Computed values

GGA-PBEsol gives Pt3Fe4 (I4/mmm) a density ρ of 14.64 g/cm^3, an average nearest-neighbor distance of 2.503 Å, a unit cell dimension a of 2.842 Å, a c-axis length of 22.71 Å and a ⟨d_NN⟩ (Pt site, 8-fold coordination) of 2.679 Å.
r²SCAN gives HgIrF6 (No. 148) a density ρ of 7.363 g/cm^3, an average nearest-neighbor distance of 1.987 Å, a unit cell dimension a of 5.163 Å, a c-axis length of 14.85 Å and a ⟨d_NN⟩ (Ir site, 6-fold coordination) of 1.939 Å.
HSE gives NaZnAs (No. 194) a density ρ of 4.099 g/cm^3, an average nearest-neighbor distance of 2.695 Å, a unit cell dimension a of 4.181 Å, a c-axis length of 8.740 Å and a ⟨d_NN⟩ (Na site, 12-fold coordination) of 3.256 Å.
r²SCAN gives Ta2Ru5 (No. 166) a density ρ of 13.86 g/cm^3, an average nearest-neighbor distance of 2.689 Å, a unit cell dimension a of 2.760 Å, a c-axis length of 47.24 Å and a ⟨d_NN⟩ (Ta site, 12-fold coordination) of 2.794 Å.
GGA-PBEsol gives Sr2Ni3O5 (No. 71) a density ρ of 6.060 g/cm^3, an average nearest-neighbor distance of 2.041 Å, a unit cell dimension a of 3.367 Å, a cell parameter along the b axis of 3.884 Å, a c-axis length of 18.08 Å and a d_avg (Ni site to first-shell neighbours) of 1.970 Å.
rev-vdW-DF2 gives FeC6Ge2N6 (No. 147) (remark: doubtful: the cell's symmetry or starting geometry may have kept it from a lower structure) a density ρ of 2.472 g/cm^3, a unit cell dimension a of 7.237 Å, a c-axis length of 5.290 Å and a ⟨d_NN⟩ (Ge site, 3-fold coordination) of 1.994 Å.
GGA-PBEsol predicts that Na2H4BO4Cl (No. 129) has a density ρ of 2.136 g/cm^3, an average nearest-neighbor distance of 1.368 Å, a unit cell dimension a of 7.220 Å, a c-axis length of 4.779 Å and a ⟨d_NN⟩ (B site, 4-fold coordination) of 1.486 Å. In experiments on it, the density is 2.08 g/cm³ (teepleite, from X-ray cell) and a = 7.26, c = 4.847 Å (diffraction).
GGA-PBEsol predicts that Th2ZrO6 (No. 164) has a density ρ of 9.112 g/cm^3, an average nearest-neighbor distance of 2.274 Å, a unit cell dimension a of 3.856 Å, a c-axis length of 9.216 Å and a ⟨d_NN⟩ (Th site, 8-fold coordination) of 2.385 Å.
r²SCAN predicts that CaPdP (No. 26) has a density ρ of 4.959 g/cm^3, an average nearest-neighbor distance of 2.546 Å, a unit cell dimension a of 4.287 Å, a cell parameter along the b axis of 8.370 Å, a c-axis length of 6.625 Å and a ⟨d_NN⟩ (Pd site, 3-fold coordination) of 2.377 Å.
GGA-PBEsol gives IrMn7 (No. 225) (remark: doubtful) a density ρ of 10.80 g/cm^3, an average nearest-neighbor distance of 2.503 Å, a unit cell dimension a of 7.079 Å and a ⟨d_NN⟩ (Mn site, 12-fold coordination) of 2.503 Å.
HSE06+D3 predicts that Xe (P63/mmc) has a density ρ of 3.029 g/cm^3, an average nearest-neighbor distance of 4.666 Å, a unit cell dimension a of 4.672 Å, a c-axis length of 7.614 Å and a shortest distance between xenon and a neighbouring atom of 4.666 Å. As measured, Xe (P63/mmc) has a = 4.34 Å (film, 26 K). As measured, Xe (fcc, Fm-3m) has a density of 3.78 g/cm³ (4 K).
r²SCAN predicts that Pt2Cu2Mn (No. 166) (remark: not the ground state) has a density ρ of 13.72 g/cm^3, an average nearest-neighbor distance of 2.604 Å, a unit cell dimension a of 2.726 Å, a c-axis length of 32.27 Å and a ⟨d_NN⟩ (Mn site, 12-fold coordination) of 2.652 Å.